DFT results

According to PBEsol, a neutral Al-on-Cu antisite defect (Al_{Cu}) in trigonal RuCu₂Al₆ in P3̄m1 (36-atom cell, from the pure elements) has a defect formation energy of 0.80 eV.
According to r²SCAN+D3(BJ), monoclinic In₃Se₂S in Cm has a volume of 28.5 Å³ per atom.
At the PBE level, orthorhombic SnSi₂CGe₂ in Imm2 shows a density of states within about 0.4 eV of the Fermi level of 0.220 states/eV per atom.
According to SevenNet-0 (machine-learned potential), a neutral Ge vacancy (V_{Ge}) in rhombohedral ordered Si₀.₅Ge₀.₅ in R3̄m (52-atom cell, Ge-rich) has a defect formation energy of 2.20 eV.
According to PBEsol, tetragonal CaMnBi₂ (100) in P4/nmm (9.0 Å film) (remark: not the ground state) has a net moment of 0.74 μB per atom.
At the PBEsol level, the (010) surface of LaBa2TaO6 in C2/m (9.1 Å film) shows an electron affinity of 2.92 eV.
According to r2SCAN, tetragonal TlGaSe₂ (thallium gallium diselenide) in I4/mcm has a theoretical band gap of 0.85 eV. When TlGaSe2 (monoclinic, C2/c) is measured, the band gap is 1.95 eV (indirect).
According to r2SCAN, Sb on the Sn site (Sb_{Sn}) (site 1 of 2) in monoclinic ordered Sn₀.₇₅Ge₀.₂₅O₂ in C2/m (1 in 12) has a theoretical widest gap near the Fermi level of 1.486 eV and a theoretical gap between filled and empty levels of 0.000 eV.
At the PBEsol level, orthorhombic Ga₄AlPN₄ in Imm2 shows an energy of mixing from Ga4AlP5 and Ga4AlN5 in the Imm2 structure of 170.4 meV/atom.
At the r2SCAN level, monoclinic Ni₅Pd₃Si₂Ge₆ in Pm shows an energy of formation of -0.33 eV per atom.
At the PBEsol level, a substitutional Sb atom (Sb_{Se}) in trigonal selenium (under +1.6% of biaxial strain in the (0001) plane, 1 in 27) (remark: doubtful) shows a net spin moment of the cell of 0.147 μB and a largest spin moment on one atom of 0.022 μB.
At the r²SCAN+D3(BJ)-ATM level, rock-salt TaC in Fm-3m (remark: doubtful) shows a density of states within about 0.4 eV of the Fermi level of 0.289 states/eV per atom.
At the r2SCAN level, cubic ThAl₂ in Fd3̄m shows a lattice constant a of 8.036 Å.
At the PET-OMat-S (machine-learned potential) level, a (110) slab of cubic LaH₃ (lanthanum trihydride) in Fm3̄m (11.7 Å film) shows a surface energy of 0.70 J/m².
At the r2SCAN level, Se on the Cl site (Se_{Cl}) in rhombohedral ordered KCl₀.₅Br₀.₅ in R3̄m (1 in 7) shows a lattice constant a of 4.610 Å, a lattice constant c of 22.17 Å, a mean distance from the doped site to its 6 nearest neighbours of 3.312 Å and a change in volume per atom of 1.473 %.
At the r2SCAN level, a neutral interstitial Cu atom (Cuᵢ) in rhombohedral Cd₃ZnS₃Se in R3m (32-atom cell) shows a largest shift of a host atom of 0.127 Å.
At the PBE level, orthorhombic MoPt₂ (010) in Immm (3.9 Å film) shows a work function of 5.56 eV.
According to PET-OMat-S+D3(BJ) (machine-learned potential), titania (anatase) has a volume of 11.5 Å³ per atom. Experimentally, it has a volume of 11.36 Å³/atom (diffraction).
At the PBEsol level, L12 Ag₃Au shows a volume of 16.7 Å³ per atom.
At the PBE level, Al substituting for In in LuAu2In in Fm-3m (25% Al) shows a density of states within about 0.4 eV of the Fermi level of 0.377 states/eV per atom.
According to HSE06@PBE, a (112̄0) slab of rhombohedral YAlO₃ (yttrium orthoaluminate) in R3̄c (7.9 Å film) has a theoretical band gap of 5.66 eV.
At the PBE+D4 level, rhombohedral In₃Al₂NAs₄ (010) in R3m (8.1 Å film) shows an ionization potential of 5.17 eV.
According to PBEsol+D3, β-indium monoselenide (remark: doubtful: the gap is so narrow that the bands may be inverted) has a hole mass (harmonic mean over directions) of 0.086 m_e. Experiment gives InSe (γ, R3m) a hole mass of 0.73 m_e (in the basal plane, photoluminescence).
At the PBE level, a two-dimensional crystal of HfSnSe₃S shows an energy of mixing from HfSnS4 and HfSnSe4 as such sheets of -5.510 meV/atom.